optB86b-vdW run on ErI3 in R-3, no. 148 finished: mean atomic volume = 40.8 Å3/atom
PBE+U run on CrCuF6 in P2/c, no. 13 finished: mean atomic volume = 12.1 Å3/atom
r2SCAN run on CoReW2 in Cmcm, no. 63 finished: ρ = 17.53 g/cc, energy above the convex hull of competing phases = 160 meV per atom, energy of cohesion = 6.90 eV per atom, electronic density of states at the Fermi level N(E_F) = 0.69 per eV per atom
PBE run on AlCr2O5 in C2/c finished: mean atomic volume = 9.6 Å3/atom
r2SCAN+U run on infinite-layer FeSrO2 in P4/mmm, no. 123 finished: ΔH_f = -2.31 eV per atom
PBEsol run on GaTiCu2 in Fm-3m, no. 225 finished: αK_T (PBEsol, 300 K) = 5.92 MPa/K
r2SCAN run on TiSi2S4Br3 in Imma, no. 74 (remark: the magnetic order is undecided) finished: net magnetization = 0.01 μ_B/atom
G0W0 from r2SCAN run on alpha-quartz SiO2 finished: calculated direct–fundamental quasiparticle gap difference (G₀W₀, electron–hole interaction neglected) = 0.31 eV
r2SCAN run on AgCdVO4 in Cmcm finished: mean atomic volume = 13.5 Å3/atom; vs expt.: AgCdVO4 (Pnma): volume = 13.29 Å³/atom (diffraction)
r2SCAN run on CoF3 in C2 finished: mean atomic volume = 13.5 Å3/atom; vs expt.: CoF3 (R-3c): volume = 12.09 Å³/atom (diffraction)
r2SCAN run on ScRb3F6 in R-3, no. 148 finished: ΔH_f = -3.54 eV per atom
r2SCAN run on SrCo12B6 in R-3m finished: largest atomic magnetic moment = 1.37 μ_B, μ_0M_s = 0.63 T, magnitude of the spin polarisation of the Fermi-level density of states = 13 %
PBE force theorem, Monte Carlo run on Fe7P in Im-3m, transition: Curie finished: Curie temperature from the magnetic force theorem = 1018 K
HSE06 run on InRbH2 in Pmma, no. 51 finished: calculated VBM–CBM gap = 1.33 eV
r2SCAN run on Ti2CH2 in P-3m1, no. 164 finished: bulk modulus = 193 GPa
an independent-particle absorption spectrum (r2SCAN+rVV10, shifted to HSE06's gap) run on Sc2Cl3 in C2/m, gap: HSE06, wavelength: 589, thickness: 500 finished: calculated absorption onset relative to the band gap = 0.05 eV, spread of the absorption onset energy E_onset between polarisations = 0.16 eV, α(589 nm) = 32.24 per μm, theoretical maximum solar cell efficiency for a film 500 nm thick = 31.3 %, refractive index at 589 nm = 2.05, 589 nm birefringence = 0.711